| crystal | space group | expt. | theory | result |
|---|---|---|---|---|
| NbTiInN4 | Ima2 | - | HSE06 hybrid DFT | calculated E_g (direct) 1.97 eV |
| Pt2NiTa | P2_1 | - | r2SCAN meta-GGA | root mean square Fermi velocity 2.97 10⁵ m/s |
| Ni2BaH6 | P6/mmm | - | r2SCAN meta-GGA | volumetric mass density 4.88 g/cm³; energy relative to the most stable decomposition products -27 meV/atom; E_coh 3.15 eV atom⁻¹; density of states at the Fermi energy 0.27 per eV per atom |
| CaSeO2 | P3 | - | optB86b-vdW | E_form -1.86 eV atom⁻¹ |
| Cs3OBr | P6_3/mmc | - | r2SCAN+rVV10 | net spin moment 0.00 μB per atom |
| Te3Cl2 | P2_1/c | optical gap 1.52 eV (single crystal, 300 K, allowed transition, optical absorption) | HSE06 hybrid DFT | calculated E_g (direct) 2.03 eV |
| W2LiN4H3 | Pm | - | vdW-DF3-opt2 | V/N 8.1 Å^3/atom |
| Ti2BaO5 | C2/m | Ti2BaO5 (C2): optical gap 3.4 eV (roughly, at an unstated temperature, from the optical absorption edge, on a single crystal) | r2SCAN meta-GGA | calculated energy band gap 2.29 eV |